According to DFT (r2SCAN), SiWO₅ (C2/c, no. 15) has an a-axis lattice constant of 7.431 Å, a cell length b of 7.416 Å and a lattice constant c of 7.341 Å.
At the DFT-PBEsol level, Zr substituting for La in La6Ga2NO (I4/mmm) (1 in 18) shows an a-axis lattice constant of 7.041 Å, a lattice constant c of 9.699 Å, an avg. dopant–NN distance (2 neighbors) of 2.188 Å and a relative change in mean atomic volume of -1.911 %.
At the DFT-PBEsol level, P at the S position (2-fold site) in SrB₂S₄ (R3̄, no. 148) (1 in 24) shows an a-axis lattice constant of 8.632 Å, a lattice constant c of 21.16 Å, an avg. dopant–NN distance (2 neighbors) of 1.895 Å and a relative change in mean atomic volume of -1.674 %.
At the DFT-PBEsol level, Si at the Tl position in TlTe (C2/c, no. 15) (1 in 16) shows an a-axis lattice constant of 14.25 Å, a cell length b of 12.84 Å, a lattice constant c of 6.079 Å, an avg. dopant–NN distance (10 neighbors) of 3.369 Å and a relative change in mean atomic volume of 0.071 %.
At the DFT (r2SCAN) level, Y₂Ni₄AlSi₃ (C222, no. 21) shows an a-axis lattice constant of 5.575 Å, a cell length b of 5.588 Å and a lattice constant c of 9.618 Å.
At the DFT (r2SCAN) level, TaNbMo2C2 (P3m1) shows an a-axis lattice constant of 3.099 Å and a lattice constant c of 9.514 Å.
At the DFT (r2SCAN) level, In₂NAs (P1, no. 1) shows an a-axis lattice constant of 3.865 Å, a cell length b of 6.380 Å and a lattice constant c of 10.48 Å.
At the rVV10 level, P substituting for Te (site 2 of 5) in TiPt4Se5Te5 (P3m1) (20% P) shows an a-axis lattice constant of 3.892 Å, a lattice constant c of 26.96 Å, an avg. dopant–NN distance (3 neighbors) of 2.472 Å and a relative change in mean atomic volume of -4.392 %.
At the DFT (r2SCAN) level, In substituting for Mg (site 3 of 3) in Mg3ZnO4 (C2/m) (1 in 12) shows an a-axis lattice constant of 18.24 Å, a cell length b of 3.514 Å, a lattice constant c of 6.066 Å, an avg. dopant–NN distance (5 neighbors) of 2.147 Å and a relative change in mean atomic volume of 3.481 %.
According to DFT (r2SCAN), Sn at the As position in scheelite-type LaAsO₄ (1 in 4) has an a-axis lattice constant of 5.276 Å, a lattice constant c of 11.87 Å, an avg. dopant–NN distance (4 neighbors) of 1.955 Å and a relative change in mean atomic volume of 3.217 %.
At the r²SCAN+rVV10 level, P at the C position in SnC₂O₄ (C2/c, no. 15) (1 in 12) shows an a-axis lattice constant of 10.32 Å, a cell length b of 5.384 Å, a lattice constant c of 8.107 Å, an avg. dopant–NN distance (2 neighbors) of 1.531 Å and a relative change in mean atomic volume of -0.363 %.
According to DFT (r2SCAN), B at the C position (site 6 of 7) in Hf₂Ta₃Nb₂C₇ (I4mm, no. 107) (14.3% B) has an a-axis lattice constant of 3.203 Å, a lattice constant c of 31.76 Å, an avg. dopant–NN distance (6 neighbors) of 2.269 Å and a relative change in mean atomic volume of 1.191 %.
According to DFT (r2SCAN), Sb at the As position (site 1 of 2) in Y₈SiAs₄S₃ (R3̄m, no. 166) (1 in 8) has an a-axis lattice constant of 8.148 Å, a lattice constant c of 19.90 Å, an avg. dopant–NN distance (6 neighbors) of 2.990 Å and a relative change in mean atomic volume of 1.447 %.
At the DFT-PBEsol level, Cr substituting for Y (15-fold site) in Y5Si3 (P63/mcm) (1 in 20) shows an a-axis lattice constant of 8.321 Å, a lattice constant c of 6.284 Å, an avg. dopant–NN distance (15 neighbors) of 3.410 Å and a relative change in mean atomic volume of -1.572 %.
According to DFT (r2SCAN), Fe at the Ag position in wurtzite-stannite Ag₂HgSnSe₄ (1 in 8) has an a-axis lattice constant of 8.503 Å, a cell length b of 7.446 Å, a lattice constant c of 7.068 Å, an avg. dopant–NN distance (4 neighbors) of 2.456 Å and a relative change in mean atomic volume of -0.826 %.
According to DFT (r2SCAN), Ag5Cu4 (Fmm2) has an a-axis lattice constant of 3.917 Å, a cell length b of 11.85 Å, a lattice constant c of 11.45 Å, a D_calc of 9.921 g/cm^3, an average nearest-neighbor distance ⟨d_NN⟩ of 2.623 Å and a shortest interatomic distance of 2.571 Å.
At the hybrid DFT (HSE06) level, P at the O position in Na₃WO₄Cl (P4/nmm, no. 129) (1 in 16) shows an a-axis lattice constant of 7.651 Å, a lattice constant c of 5.424 Å, an average distance from the dopant site to its nearest neighbor of 2.279 Å and a relative change in mean atomic volume of 4.614 %.
At the hybrid DFT (HSE06) level, Ge₂Si (Cmc2₁, no. 36) shows an a-axis lattice constant of 11.81 Å, a cell length b of 6.818 Å, a lattice constant c of 6.500 Å, a D_calc of 4.399 g/cm^3, an average nearest-neighbor distance ⟨d_NN⟩ of 2.405 Å and a shortest distance between non-H atoms of 2.395 Å.
According to DFT (r2SCAN), PbSn2ZnSe4 (P2/m) has an a-axis lattice constant of 7.265 Å, a cell length b of 4.176 Å, a lattice constant c of 7.179 Å, a D_calc of 6.668 g/cm^3, an average nearest-neighbor distance ⟨d_NN⟩ of 2.872 Å and an average distance d_avg from Zn to the 6 nearest atoms of 2.817 Å.
Experimentally, CuInSe2 (chalcopyrite, I-42d) has a density of 5.77 g/cm³. According to rVV10, CuInSe₂ (C2, no. 5) has an a-axis lattice constant of 5.944 Å, a cell length b of 5.930 Å, a lattice constant c of 5.500 Å, a D_calc of 5.761 g/cm^3, an average nearest-neighbor distance ⟨d_NN⟩ of 2.659 Å and an average distance d_avg from In to the 8 nearest atoms of 2.816 Å.
According to DFT (r2SCAN), InGa₆P₇ (R3m, no. 160) has an a-axis lattice constant of 3.897 Å and a lattice constant c of 67.04 Å.
At the DFT (r2SCAN) level, MgIr8 (I4/mmm) shows an a-axis lattice constant of 8.186 Å, a lattice constant c of 3.861 Å, a D_calc of 20.05 g/cm^3, an average nearest-neighbor distance ⟨d_NN⟩ of 2.668 Å and a shortest interatomic distance of 2.640 Å.
According to DFT (r2SCAN), Au₄In₃Sn₃Sb₂ (Cm, no. 8) has an a-axis lattice constant of 8.322 Å, a cell length b of 4.579 Å and a lattice constant c of 16.11 Å.
Experiment gives FeCo2Ga (Fm-3m) a = 5.737 Å. At the DFT-PBEsol level, FeCo2Ga (Fm-3m) shows an a-axis lattice constant of 5.660 Å.